Calculated properties

Task: estimate the optB88-vdW result for Zn6IrCa2 (P-3m1) (remark: doubtful).
Answer: density of states within about 0.2 eV of the Fermi level 0.339 states/eV per atom

Q: What does M06-SX give for Al3CuP2Se2 (P-4m2) (-1% (001) biaxial strain)?
A: The calculated smallest direct gap is 2.150 eV.

Task: estimate the PBEsol result for RhNaSe2 (P-3m1) (remark: doubtful; without LO-TO splitting).
Answer: top optical phonon 245 cm-1

Task: estimate the GLLB-SC result for PbSr4Se5 (I4/m) (lattice fixed to that of Sr4PbS5).
Answer: calculated smallest direct gap 3.419 eV

Q: What does SevenNet-l3i5 (machine-learned potential) give for La4CS2 (Cmmm)?
A: The energy of formation is -1.33 eV/atom.

Q: What does HSE06 give for CuHfSc2 (P4/mmm) (uniaxial strain ∥ [001]: -1%)?
A: The density of states within about 0.2 eV of the Fermi level is 0.888 states/eV per atom, the mean Fermi velocity is 2.975 10⁵ m/s, the energy relative to the unstrained cell is 0.586 meV/atom and the uniaxial stress, positive in tension is -1.051 GPa.

Task: estimate the BEEF-vdW result for Ir7Fe (Fm-3m) (under 10 GPa pressure) (remark: not the ground state).
Answer: volume 14.0 Å³/atom

Task: estimate the HSE06 result for Al3PAs2 (I-4m2) (+1% (001) biaxial strain).
Answer: calculated band gap 2.06 eV

Task: estimate the evGW@r2SCAN result for tellurium trioxide (R-3c).
Answer: calculated band gap 4.03 eV
When TeO3 (R-3c) is measured, the optical gap is 3.1 eV (at an unstated temperature, by diffuse reflectance).

Task: estimate the HSE06 result for AuIn2 (Fm-3m) (+1.5% uniaxial strain along [110], other dimensions held).
Answer: density of states within about 0.2 eV of the Fermi level 0.310 states/eV per atom, mean Fermi velocity 13.75 10⁵ m/s, energy relative to the unstrained cell 1.461 meV/atom and uniaxial stress, positive in tension 0.947 GPa

Q: What does r2SCAN+D3(BJ)+SOC give for TlZnF6 (P-1) (remark: doubtful: it includes the strain energy of another functional's geometry)?
A: The energy of formation is -1.89 eV/atom.

Task: estimate the PET-OMat-S (machine-learned potential) result for ordered NiIn0.25Al0.75 (P4/mmm) (remark: without LO-TO splitting).
Answer: top optical phonon 361 cm-1